Calculated properties

carbon dioxide (P42/mnm, No. 136) by SevenNet-l3i5+D3(BJ) (machine-learned potential) (remark: without LO-TO splitting) -> highest-frequency Γ mode without LO–TO splitting 2315 cm⁻¹; vs experiment: CO2 (alpha-CO2 (cubic), Pa-3): highest zone-centre phonon 2344 cm⁻¹ (film, 65 K, infrared transmission spectroscopy)
C10H6B2F4N4 (C2/m, No. 12) by r2SCAN+D3(BJ) (remark: without LO-TO splitting) -> highest-frequency Γ mode without LO–TO splitting 3468 cm⁻¹
LuAu2 (P6/mmm), +3.6% uniaxial strain along [0001], other dimensions held by PET-OMat-S (machine-learned potential) (remark: without LO-TO splitting) -> highest-frequency Γ mode without LO–TO splitting 148 cm⁻¹
Nb2Rh3 (Immm, No. 71) by PET-MAD-S 1.6 (machine-learned potential) (remark: without LO-TO splitting) -> highest-frequency Γ mode without LO–TO splitting 210 cm⁻¹
C3H5AuFN (P21/m, No. 11) by rVV10 (remark: without LO-TO splitting) -> highest-frequency Γ mode without LO–TO splitting 3060 cm⁻¹
CoGaMnTi (F-43m, No. 216) by PBEsol (remark: without LO-TO splitting) -> highest-frequency Γ mode without LO–TO splitting 273 cm⁻¹
tin(IV) fluoride (C2/c, No. 15), P = 4 GPa by rVV10 (remark: without LO-TO splitting) -> highest-frequency Γ mode without LO–TO splitting 513 cm⁻¹
CuHfMgO4 (Imma, No. 74) by MACE-MPA-0 (machine-learned potential) (remark: without LO-TO splitting) -> highest-frequency Γ mode without LO–TO splitting 624 cm⁻¹